Calculated properties

crystal; space group; theory; V/N [Å³/atom]; experiment
ZrBeAl; P-6m2; r²SCAN+rVV10; 15.7; -
CeHf3Zr4O16; I-4m2; r²SCAN; 11.5; -
Cs2PbGe; I-4c2; r²SCAN; 44.3; -
VMoO5; P4/nmm; HSE; 14.7; VMoO5 (P4/n): volume 13.30 Å³/atom (diffraction)
ordered Ga0.75Al0.25N; I-42m; HSE; 11.1; -
Rb3Te; Pnma; r²SCAN; 56.3; -
TiNb2O7; P1; HSE; 13.2; -
NbGe; Pnma; r²SCAN; 16.7; -